We ran HSEsol on Na4Li2Cu4SiTe7 (C2221) and found that its formation energy per atom is -0.6 eV atom⁻¹.

When Y3NiHfN5 (P-1, no. 2) is calculated with r2SCAN, the theoretical density is 7.53 g/cm³, the decomposition energy (negative if stable) is -4 meV atom⁻¹ and the atomization energy per atom is 6.36 eV atom⁻¹.

When Cd2VSbO6 (P21/c, no. 14) is calculated with r2SCAN+U, the shear modulus is 71 GPa and the tensile modulus is 190 GPa.

We ran r2SCAN on NaFe3Zr2O9 (P-3c1, no. 165) and found that its compression modulus is 169 GPa.

When ordered Hg0.25Cd0.75Te (P-43m, no. 215) is calculated with r2SCAN+rVV10, the theoretical density is 6.28 g/cm³, the decomposition energy (negative if stable) is 4 meV atom⁻¹ and the atomization energy per atom is 2.27 eV atom⁻¹.

We ran r2SCAN+U on Ni2FeSbO6(10-14) surface (R3, no. 146) (remark: may be polar) and found that its E_surf is 1.6 J/m^2.

We ran r2SCAN+DMFT at 600 K with a fixed double counting on La4Co5Ru (C2/m, no. 12) (double counting: fixed, bands: r2scan, kelvin: 600) and found that its percentage of magnetic-ion-derived states at the poorer edge of the DMFT gap Eg, reported as 0 if Eg is zero or set by a wide band is 0.00 %.

When InVTe3 (P21/m, no. 11) is calculated with PET-OMat, harmonic, on a structure that the potential relaxed and DFT didn't, the wavenumber of the lowest-lying q = 0 optical phonon computed with an ML potential (negative for an unstable mode) is 27 1/cm, the highest Γ-point phonon frequency without LO-TO splitting (machine-learning potential) is 246 1/cm, the phonon ω_min over cell-doubling q (ML potential, < 0 if imaginary) is 13 1/cm, the imaginary soft-mode frequency from an ML potential (most negative value, 0 if none) is 0 1/cm, the MLIP maximum phonon frequency is 246 1/cm and the average phonon frequency from a machine-learning interatomic potential is 118 1/cm.

We ran r2SCAN on KInSe2 (R-3m, no. 166) and found that its volume per atom is 27 Å3/atom. As measured, KInSe2 (C2/c) has a volume of 31.17 Å³/atom (diffraction).

We ran r2SCAN+rVV10 on Cu2CoSe3 (C2) and found that its formation energy per atom is -0.3 eV atom⁻¹.

We ran r2SCAN on TaNbPd (P4/nmm) and found that its formation energy per atom is -0.3 eV atom⁻¹.

When BaCaAuAs2 (Cmc21, no. 36) (non-spin-polarized) is calculated with r2SCAN, the theoretical density is 6.45 g/cm³, the atomization energy per atom is 3.61 eV atom⁻¹ and the density of states at the Fermi level is 0.615 per eV per atom.

When MoMn2B4(101) surface (Immm, no. 71) is calculated with r2SCAN, the E_vac − EF is 4.7 eV.

When La5RuTl2 (Pbam, no. 55) is calculated with r2SCAN, the formation energy per atom is -0.5 eV atom⁻¹.

When cubic lanthanum dihydride (temperature: 1000) is calculated with Boltzmann equation in PET-MAD, on a structure that the potential relaxed and DFT didn't, the average fractional linewidth Γ/ω at T = 1000 K from the phonon BTE with an ML potential is 26.40 %.

When NaSmS2 (R-3m, no. 166) is calculated with GW (G0W0@HSE06) (remark: 4f levels left out), the calculated bandgap energy is 4.1 eV.